compound	symmetry	system	functional	remark	result	experimental value
Al2Ir	P4/mmm	-	r²SCAN	-	heat of formation -0.74 eV per atom	-
rocksalt lead(II) sulfide	-	-	LDA	-	cell volume per atom 24.9 Å³/atom	volume 25.91 Å³/atom (150 K, diffraction)
cubic zinc sulphide	-	under an applied pressure of 2.5 GPa	HSE06@PBE	-	calculated VBM–CBM gap 3.58 eV	ZnS (sphalerite, F-43m) at ambient pressure: band gap 3.67 eV
IrCu	P4/mmm	-	LDA	-	stiffness matrix element C13 252.3 GPa; stiffness matrix element C33 269.3 GPa; stiffness matrix element C44 134.1 GPa; Voigt-Reuss-Hill Poisson ratio ν$_{VRH}$ 0.367; polycrystalline longitudinal elastic wave velocity v$_l$ 4.746 km s⁻¹; isotropic aggregate V$_S$ 2.175 km s⁻¹	-
GaBP2	P3m1	+2% biaxial strain in the (0001) plane	HSE06@PBE	-	calculated VBM–CBM gap 1.22 eV	-
Al$_3$N$_2$P	I$\bar{4}$m2, No. 119	-	PET-OMat-S (machine-learned potential)	-	lowest ω$_{opt}$(Γ) (< 0 if imaginary) 197.2 cm-1	-
rocksalt potassium bromide	-	-	GGA-PBEsol	-	CBM effective mass 0.37 m₀	electron mass 0.7 m_e (polaron mass, cyclotron resonance)
C16 NiZr$_2$	I4/mcm, No. 140	using the Zr$_2$Si cell parameters	r²SCAN	-	ρλ figure of merit for c-axis transport 18.20 10⁻¹⁶ Ω m²	-
half-Heusler FeSbTa	-	-	TPSS	without LO-TO splitting	maximum zone-center phonon frequency (no LO-TO splitting) 279 cm-1	-
CdHgMgS$_3$	P3m1, No. 156	-	GGA-PBEsol	-	heat of formation -0.73 eV per atom	-
CMo$_2$N$_2$Nb	I4mm, No. 107	-	r²SCAN	-	ρλ figure of merit for c-axis transport 49.96 10⁻¹⁶ Ω m²	-
cobalt arsenic sulfide (CoAsS)	P2$_1$3, No. 198	-	LDA	-	heat of formation -0.67 eV per atom	-
zinc-blende ZnSe	F-43m	-	RPBE+D3	-	cell volume per atom 22.9 Å³/atom	volume 22.76 Å³/atom (diffraction)
ordered HgTe$_{0.5}$Se$_{0.5}$	P$\bar{4}$m2, No. 115	-	GGA-PBEsol	-	isotropic aggregate V$_S$ 1.293 km s⁻¹; Debye temperature Θ$_D$ from the average sound velocity 137.0 K	-
Heusler ScPd2In	Fm-3m	-	GGA-PBEsol	-	calculated VBM–CBM gap 0.00 eV	-
MoNb	Pm$\bar{3}$m, No. 221	-	GGA-PBEsol	without LO-TO splitting	maximum zone-center phonon frequency (no LO-TO splitting) 258 cm-1	-